DFT results

When C2H4N2O2 (P21/c) is measured, the formation enthalpy is -331 kJ/mol (from enthalpy of combustion). According to HSE06+D3(BJ), C2H4N2O2 (P21/c, #14) (remark: doubtful: it includes the strain energy of another functional's geometry) has a formation energy of -0.46 eV per atom.